First-principles data

Formula & Space group & System & Method & Result & expt. \\
\hline
Pb4SnSe5 & I4/mmm & +0.8% uniaxial strain along [001] & PBE & a-axis lattice constant 4.373 Å; c 31.19 Å; mass per unit volume 7.473 g cm⁻³; average nearest-neighbor distance 3.082 Å; smallest first-neighbour distance of selenium 3.058 Å; maximum distance from Se to its first-shell neighbors 3.171 Å & - \\
FeB-type titanium monosilicide & Pnma, orthorhombic & under uniaxial strain of -2.4% in the [100] direction & LDA & a-axis lattice constant 6.256 Å; lattice constant b 3.629 Å; c 4.951 Å; mass per unit volume 4.488 g cm⁻³; average nearest-neighbor distance 2.457 Å; smallest first-neighbour distance of titanium 2.529 Å & TiSi (Pnma): a = 6.55, b = 3.64, c = 4.99 Å (published cell of synthetic TiSi, on the paper's own axes); unstrained TiSi (FeB type, Pnma): density = 4.34 g/cm³ \\